{"compound": "L12 Cu3Au", "system": "at 4 GPa", "measured": "Cu3Au (Pm-3m) at ambient pressure: volume = 13.08 Å³/atom (diffraction)", "method": "SCAN", "average volume per atom [Å^3/atom]": 12}
{"compound": "rock-salt LaS", "space_group": "Fm-3m", "measured": "volume = 25.08 Å³/atom (diffraction)", "method": "GGA-PBE", "average volume per atom [Å^3/atom]": 26}
{"compound": "B1 CaTe", "system": "at 2 GPa", "measured": "CaTe (Fm-3m) at ambient pressure: volume = 31.93 Å³/atom (diffraction)", "method": "GGA-PBEsol", "average volume per atom [Å^3/atom]": 30}
{"compound": "hexagonal AlWZrC", "space_group": "P-6m2, #187", "method": "r²SCAN", "average volume per atom [Å^3/atom]": 15}
{"compound": "Mg2Si", "space_group": "Fm-3m", "system": "-1.5% biaxial strain in the (001) plane", "measured": "unstrained Mg2Si (Fm-3m): volume = 21.34 Å³/atom (diffraction)", "method": "r²SCAN", "average volume per atom [Å^3/atom]": 21}
{"compound": "orthorhombic PdLa", "space_group": "Cmcm, #63", "method": "PET-OMAD-S (machine-learned potential)", "remark": "doubtful: it relaxed to a cell whose proportions differ from the given one's by over 8%", "average volume per atom [Å^3/atom]": 25}
{"compound": "4H-Ag", "space_group": "P63/mmc, #194", "system": "-4.5% biaxial strain in the (0001) plane", "measured": "unstrained Ag (P63/mmc): volume = 18.04 Å³/atom (diffraction)", "method": "PET-OMat-S (machine-learned potential)", "average volume per atom [Å^3/atom]": 17}
{"compound": "rhombohedral NaNCO", "space_group": "R3m, #160", "measured": "volume = 13.93 Å³/atom (diffraction)", "method": "LAK", "average volume per atom [Å^3/atom]": 13}
{"compound": "hexagonal ZnS", "measured": "volume = 19.81 Å³/atom (diffraction)", "method": "GGA-PBEsol", "average volume per atom [Å^3/atom]": 19}
{"compound": "Ruddlesden-Popper TiSr2O4", "system": "-2% biaxial strain in the (001) plane", "measured": "unstrained TiSr2O4 (I4/mmm): volume = 13.58 Å³/atom (diffraction)", "method": "rigid-ion Morse (force field)", "average volume per atom [Å^3/atom]": 14}
{"compound": "diamond (C)", "system": "at 15 GPa", "measured": "C (Fd-3m) at ambient pressure: volume = 5.67 Å³/atom (313 K, diffraction)", "method": "DFT-LDA", "average volume per atom [Å^3/atom]": 5}
{"compound": "cubic Al2RuTi", "space_group": "F-43m, #216", "method": "GGA-PBE", "average volume per atom [Å^3/atom]": 15}
{"compound": "alpha-Zr2N2S", "measured": "volume = 14.43 Å³/atom (diffraction)", "method": "GGA-PBEsol", "average volume per atom [Å^3/atom]": 14}
{"compound": "hexagonal TaN", "space_group": "P-62m, #189", "system": "at 3 GPa", "measured": "TaN (P-62m) at ambient pressure: volume = 11.34 Å³/atom (diffraction)", "method": "SevenNet-l3i5 (machine-learned potential)", "average volume per atom [Å^3/atom]": 11}
{"compound": "trigonal AlGa2N3", "space_group": "P3m1, #156", "system": "+1% biaxial strain in the (0001) plane", "method": "GGA-PBE", "average volume per atom [Å^3/atom]": 12}
{"compound": "alpha-NiS", "space_group": "P63/mmc, #194", "measured": "volume = 13.60 Å³/atom (diffraction)", "method": "r²SCAN", "average volume per atom [Å^3/atom]": 13}